| compound | space group | system | functional | result | experiment |
|---|---|---|---|---|---|
| Na5RbO3 | P3m1, no. 156 | - | PBE | volume 17.6 Å3/atom | - |
| NbAl2RbO6 | P-31m, no. 162 | - | r2SCAN+rVV10 | K0 68 GPa | - |
| CuP2O6 (cupric metaphosphate) | C2/c, no. 15 | - | r2SCAN | density 3.61 g/cm^3; energy above the convex hull of competing phases 14 meV per atom; cohesive energy (E_coh) 5.04 eV atom⁻¹ | - |
| Cs3CrMoF9 | R3m | - | PBE | maximum atomic magnetic moment μ_max 1.97 Bohr magnetons; spontaneous magnetization 0.00 T | - |
| K2NaCoCl6 | I4/m | - | r2SCAN+rVV10 | density 2.65 g/cm^3; energy above the convex hull of competing phases 22 meV per atom; cohesive energy (E_coh) 3.30 eV atom⁻¹ | - |
| CrMn3RbO8 | P-3m1, no. 164 | - | r2SCAN+rVV10 | maximum atomic magnetic moment μ_max 2.57 Bohr magnetons; spontaneous magnetization 0.00 T; magnetic energy difference ΔE = E_other − EFM (lowest-energy other order) -5 meV per magnetic atom | - |
| Rb2GaTa3O10 | Cm | - | r2SCAN | volume 15.2 Å3/atom | - |
| CaGe(PO4)2 | C2/c | - | r2SCAN | electronic part of the relative permittivity at the r²SCAN level 2.86 | - |
| GaPt2Y | Pnma, no. 62 | - | PBE | E_f -1.05 eV atom⁻¹ | - |
| KAuO2 | Immm | - | r2SCAN+rVV10 | density 6.16 g/cm^3; cohesive energy (E_coh) 3.51 eV atom⁻¹ | KAuO2 (Pmmm): density = 7.06 g/cm³ (X-ray powder diffraction) |
| NaLaMg2Pb2 | P4/nmm | - | r2SCAN | volume 29.2 Å3/atom | - |
| Co2Sr3O5Cl2 | Ccce, no. 68 | - | r2SCAN+U | total magnetic moment per atom 0.00 μ_B/atom | - |
| TcMnSb | Cm | - | r2SCAN | volume 18.4 Å3/atom | - |
| AgBC4N4 | P-43m | - | r2SCAN | theoretical smallest valence-to-conduction band separation at the same k-point 4.71 eV | - |
| AlZnY | P63/mmc, no. 194 | - | r2SCAN | total magnetic moment per atom 0.00 μ_B/atom | - |
| BiCaNa | F-43m, no. 216 | - | HSEsol | theoretical energy gap 1.57 eV | - |
| VGeSi | P3212, no. 153 | - | r2SCAN | volume 13.4 Å3/atom | - |
| CNSeI | Pnma, no. 62 | - | r2SCAN | density 3.41 g/cm^3; energy above the convex hull of competing phases 486 meV per atom; cohesive energy (E_coh) 3.57 eV atom⁻¹ | - |
| ZrGe2 (zirconium digermanide) | Cmcm, no. 63 | - | r2SCAN | E_f -0.63 eV atom⁻¹ | - |
| Bi2OCl2F2 | P-1, no. 2 | - | r2SCAN+rVV10 | E_f -1.85 eV atom⁻¹ | - |
| Mn4ZnS8 | F-43m, no. 216 | - | PBEsol | total magnetic moment per atom 0.00 μ_B/atom | - |
| V5F12 | P3, no. 143 | - | r2SCAN+U | maximum atomic magnetic moment μ_max 2.24 Bohr magnetons; spontaneous magnetization 0.38 T; unsigned degree of spin polarisation at EF 100 %; magnetic energy difference ΔE = E_other − EFM (lowest-energy other order) -27.7 meV per magnetic atom | - |
| Pt4CaGe2 | I4/mcm, no. 140 | spin-restricted | r2SCAN | volume 17.9 Å3/atom | - |
| MgCdSe2 | R3m | - | r2SCAN+rVV10 | total magnetic moment per atom 0.00 μ_B/atom | - |
| Cd4RbAs3 | P4/mmm, no. 123 | - | r2SCAN+rVV10 | energy above the convex hull of competing phases 6 meV per atom | - |
| Sn2P2S6 (tin hexathiohypodiphosphate) | C2/m, no. 12 | - | r2SCAN+rVV10 | density 3.26 g/cm^3; energy above the convex hull of competing phases 44 meV per atom; cohesive energy (E_coh) 3.63 eV atom⁻¹ | Sn2P2S6 (monoclinic, Pc): density = 3.574 g/cm³ (single crystal, calculated from X-ray cell) |
| Li2CO3 (dilithium carbonate) | C2221, no. 20 | - | r2SCAN | total magnetic moment per atom 0.00 μ_B/atom | - |
| MnSrCl4 | P2/c, no. 13 | - | r2SCAN+U | total magnetic moment per atom 0.00 μ_B/atom | - |
| Cs2UO2Cl4 (caesium uranyl chloride) | C2/m, no. 12 | - | r2SCAN | total magnetic moment per atom 0.00 μ_B/atom | - |
| filled skutterudite Fe4UP12 | - | - | HSE06 | theoretical smallest valence-to-conduction band separation at the same k-point 1.27 eV | band gap = 0.05 eV (filled skutterudite, single crystal, transport gap from exp(Eg/2kT) fit, resistivity vs temperature) |
| Al2Ba | Fd-3m, no. 227 | - | the RPA on formation and cohesion (on PBEsol's orbitals) | RPA cohesive energy 3.01 eV atom⁻¹; ΔEf^RPA -0.29 eV atom⁻¹ | - |
| Cu2BaSiSe4 | I222, no. 23 | - | HSE06 | theoretical energy gap 1.50 eV | Cu2BaSiSe4 (P3221): band gap = 2.62 eV (powder) |